{"compound": "SiGe", "space_group": "P3̄m1, trigonal", "system": "-3% uniaxial strain along [0001]", "method": "GFN1-xTB (tight binding)", "calculated band-gap energy [eV]": 0.29, "experiment": "Si0.5Ge0.5 (alloy, amorphous): optical gap 1.45 eV (film, hydrogenated a-Si,Ge:H, about 50 at.% Ge, glow discharge, Tauc plot)"}
{"compound": "Tl₄AgInH₈", "space_group": "Cmmm, orthorhombic", "method": "HSE", "calculated band-gap energy [eV]": 0.00}
{"compound": "Ge3SO6", "space_group": "P21/m", "method": "LDA", "calculated band-gap energy [eV]": 2.60}
{"compound": "Al7As4Sb3", "space_group": "R3m", "system": "+1% biaxial strain in the (0001) plane", "method": "LDA", "calculated band-gap energy [eV]": 0.70, "experiment": "Al7As4Sb3 (alloy, F-43m): band gap 1.64 eV (film, photocurrent spectrum)"}
{"compound": "In₂PCl", "space_group": "Pmn2₁, orthorhombic", "method": "HSE06@PBE", "calculated band-gap energy [eV]": 0.87}
{"compound": "ScAlO₃", "space_group": "Cm, monoclinic", "system": "on the lattice of InAlO3", "method": "RPBE", "calculated band-gap energy [eV]": 3.08}
{"compound": "SnSi₄C₅", "space_group": "P3m1, trigonal", "system": "-3.6% biaxial strain in the (0001) plane, other dimensions held", "method": "HSE", "calculated band-gap energy [eV]": 1.03}
{"compound": "defect chalcopyrite CdIn₂Se₄", "method": "HSE06@PBE", "calculated band-gap energy [eV]": 1.67, "experiment": "band gap 1.3 eV (β, indirect, absorption edge)"}
{"compound": "ZrTi₂Si₂Ge", "space_group": "Cmmm, orthorhombic", "system": "+1.5% uniaxial strain along [100]", "method": "rev-vdW-DF2", "calculated band-gap energy [eV]": 0.00}
{"compound": "PbCdO₂", "space_group": "P4/nmm, tetragonal", "system": "on the lattice of PbGeO2", "method": "WC", "calculated band-gap energy [eV]": 0.37}
{"compound": "GaAsP₂S₆", "space_group": "R3, rhombohedral", "method": "PBE0@PBE", "calculated band-gap energy [eV]": 2.11}
{"compound": "Ge₃Sn", "space_group": "P3̄m1, trigonal", "system": "+1.6% biaxial strain in the (0001) plane", "method": "GGA-PBEsol", "calculated band-gap energy [eV]": 0.00}
{"compound": "GaAlO₃", "space_group": "Cm, monoclinic", "method": "HSE06@PBE", "calculated band-gap energy [eV]": 4.67, "experiment": "GaAlO3 (alloy, R-3c): band gap 6.45 eV (film, XPS energy-loss onset)"}
{"compound": "Ag₂P₂S₃Te₃", "space_group": "Cm, monoclinic", "method": "HSE03", "remark": "doubtful: the step to a band edge, which was taken from another method's bands, may not hold here", "calculated band-gap energy [eV]": 0.62}
{"compound": "TiNb", "space_group": "Cmmm, orthorhombic", "method": "optB86b-vdW", "calculated band-gap energy [eV]": 0.00}
{"compound": "AuSbH₄", "space_group": "Cmmm, orthorhombic", "system": "at 4.5 GPa", "method": "optB88-vdW", "calculated band-gap energy [eV]": 0.00}
{"compound": "In₃PAs₂", "space_group": "I4̄m2, tetragonal", "method": "r²SCAN", "calculated band-gap energy [eV]": 0.37, "experiment": "In3PAs2 (alloy, F-43m): band gap 0.7 eV (0 K, transmission edge and photoluminescence)"}
{"compound": "IrZrP₂", "space_group": "P4/nmm, tetragonal", "method": "GGA-PBEsol", "calculated band-gap energy [eV]": 0.00}
{"compound": "MgSnO2", "space_group": "P4mm", "method": "HSE06@PBE", "calculated band-gap energy [eV]": 2.26}
{"compound": "HgCd₂S₂Se", "space_group": "P3m1, trigonal", "method": "HSE", "calculated band-gap energy [eV]": 0.85}
{"compound": "CdZn₃S₂Se₂", "space_group": "R3m, rhombohedral", "system": "-1.2% biaxial strain in the (11-20) plane", "method": "HSE", "calculated band-gap energy [eV]": 2.41}
{"compound": "SrCaZr₂O₆", "space_group": "P4/mmm, tetragonal", "method": "LAK", "calculated band-gap energy [eV]": 4.00}
{"compound": "Cd₂TiSnO₆", "space_group": "R3, rhombohedral", "method": "LDA", "calculated band-gap energy [eV]": 2.09}
{"compound": "ε-InSe", "system": "+2% biaxial strain in the (0001) plane, other dimensions held", "method": "PBE+D3(BJ)", "remark": "doubtful: the gap is so narrow that the bands may be crossed or inverted", "calculated band-gap energy [eV]": 0.03, "experiment": "unstrained InSe (P-6m2): band gap 1.31 eV (4 K, near-band-edge photoluminescence peak)"}
{"compound": "β-SiC", "method": "HSE06@PBE", "calculated band-gap energy [eV]": 2.26, "experiment": "band gap 2.4 eV (3C, 300 K)"}
{"compound": "LiH₂OCl", "space_group": "Cmcm, orthorhombic", "method": "HSE", "calculated band-gap energy [eV]": 6.82}
{"compound": "rhombohedral LaAlO3", "space_group": "R-3c", "method": "GW (G0W0 from PBE)", "calculated band-gap energy [eV]": 5.96, "experiment": "band gap 5.6 eV (single crystal, optical measurement)"}
{"compound": "Pt₂SSe₂Te", "space_group": "P3m1, trigonal", "method": "HSE06+D3(BJ)-ATM", "calculated band-gap energy [eV]": 0.00}
{"compound": "TiSiO₄", "space_group": "Pmn2₁, orthorhombic", "method": "GGA-PBE", "calculated band-gap energy [eV]": 1.71}
{"compound": "zinc-blende GaN", "method": "GW (G0W0 from LDA)", "calculated band-gap energy [eV]": 2.78, "experiment": "band gap 3.3 eV (cubic)"}
{"compound": "Ag3PS4", "space_group": "Pmn21", "system": "+3.6% biaxial strain in the (001) plane, other dimensions held", "method": "GGA-PBEsol", "calculated band-gap energy [eV]": 0.85, "experiment": "unstrained Ag3PS4 (Pmn21): optical gap 2.43 eV (at room temperature, by diffuse reflectance)"}
{"compound": "GeSi₇", "space_group": "Pm, monoclinic", "method": "HSE", "calculated band-gap energy [eV]": 0.94}